Computed values

Q: What does DFT-PBEsol give for In3Ga2P2Sb3 in R3m (-1% uniaxial strain along [0001])?
A: The mean atomic volume is 28.4 Å³/atom.

Q: What does rVV10 give for Ag₂N₂C₂SO in Pm, #6?
A: The mean atomic volume is 17.4 Å³/atom.

Q: What does DFT-HSE06 give for Ag3NiAl4 in P4/mmm?
A: The mean atomic volume is 15.4 Å³/atom.

Q: What does Stillinger-Weber (force field) give for 15R-ZnS in R3m (-0.8% biaxial strain in the (0001) plane)?
A: The mean atomic volume is 19.6 Å³/atom.
Experiment gives unstrained ZnS (15-layer polytype, R3m) a volume of 19.85 Å³/atom (diffraction).

Task: estimate the DFT-HSE06 result for Nb₅Mo₃ in P4/mmm, #123.
Answer: mean atomic volume 16.8 Å³/atom

Task: estimate the TM result for MgTiRhTl in F4̄3m, #216.
Answer: mean atomic volume 16.8 Å³/atom

Q: What does PET-OMAD-S (machine-learned potential) give for anticotunnite Li₂O (+1.2% biaxial strain in the (001) plane)?
A: The mean atomic volume is 7.7 Å³/atom.
In experiments on unstrained Li2O (Fm-3m), the volume is 8.23 Å³/atom (diffraction).

Q: What does DFT-r2SCAN give for Ru6ZnSi in P4/mmm?
A: The mean atomic volume is 13.3 Å³/atom.

Q: What does GFN1-xTB (tight binding) give for NiSi₂ in Fm3̄m, #225 (+1.2% biaxial strain in the (111) plane)?
A: The mean atomic volume is 15.1 Å³/atom.
Experimentally, unstrained NiSi2 (Fm-3m) has a volume of 13.17 Å³/atom (diffraction).

Task: estimate the r²SCAN-L result for Ni₂B in I4/mcm, #140 (at 8 GPa).
Answer: mean atomic volume 8.4 Å³/atom
As measured, Ni2B (I4/mcm) at ambient pressure has a volume of 8.82 Å³/atom (diffraction).

Task: estimate the PBEsol+D4 result for spinel CdAl₂O₄ in Fd3̄m, #227.
Answer: mean atomic volume 10.4 Å³/atom

Q: What does SOGGA give for Ag2Al in Cmcm?
A: The mean atomic volume is 15.9 Å³/atom.

Task: estimate the PBEsol+D3 result for zinc-blende AlP in F-43m (+1% uniaxial strain along [110]).
Answer: mean atomic volume 20.3 Å³/atom

Q: What does LAK give for rhombohedral KNbO₃ in R3m, #160 (-1% biaxial strain in the (0001) plane)?
A: The mean atomic volume is 13.4 Å³/atom.
As measured, unstrained KNbO3 (P4mm) has a volume of 12.98 Å³/atom (diffraction).

Q: What does PET-OMat-S+D3(BJ) (machine-learned potential) give for YScN₂ in Pmmn, #59 (+1.5% biaxial strain in the (001) plane)?
A: The mean atomic volume is 13.1 Å³/atom.

Task: estimate the SevenNet-0 (machine-learned potential) result for RbAgSi₂ in P4/mmm, #123 (remark: doubtful: it relaxed to a cell whose proportions differ from the given one's by over 8%).
Answer: mean atomic volume 39.8 Å³/atom

Task: estimate the PET-OMat-S (machine-learned potential) result for monoclinic Ga₂Se₃.
Answer: mean atomic volume 26.2 Å³/atom
When Ga2Se3 (Cc) is measured, the volume is 24.56 Å³/atom (diffraction).

Task: estimate the vdW-DF result for BaNi₂P₂ in I4/mmm, #139 (+3.6% biaxial strain in the (001) plane).
Answer: mean atomic volume 20.0 Å³/atom

Task: estimate the DFT-HSE06 result for Ir₂PtNi in I4̄m2, #119 (+0.75% biaxial strain in the (001) plane).
Answer: mean atomic volume 13.5 Å³/atom

Q: What does DFT-r2SCAN give for CrSi₂ in P4/mmm, #123 (remark: not the ground state)?
A: The mean atomic volume is 13.5 Å³/atom.
In experiments on CrSi2 (P6422), the volume is 12.02 Å³/atom (diffraction).

Task: estimate the DFT-HSE06 result for InCuSn in F4̄3m, #216.
Answer: mean atomic volume 21.8 Å³/atom

Task: estimate the DFT-PBEsol result for ZrNi₂Si₂ in I4/mmm, #139 (at 7.5 GPa).
Answer: mean atomic volume 12.9 Å³/atom
Experiment gives ZrNi2Si2 (I4/mmm) at ambient pressure a volume of 13.61 Å³/atom (diffraction).

Q: What does SevenNet-0 (machine-learned potential) give for CaCu in Cmcm, #63?
A: The mean atomic volume is 23.8 Å³/atom.

Q: What does DFT-PBEsol give for beta-CuAlO₂?
A: The mean atomic volume is 10.9 Å³/atom.
Measurements on CuAlO2 (R-3m) find a volume of 10.04 Å³/atom (diffraction).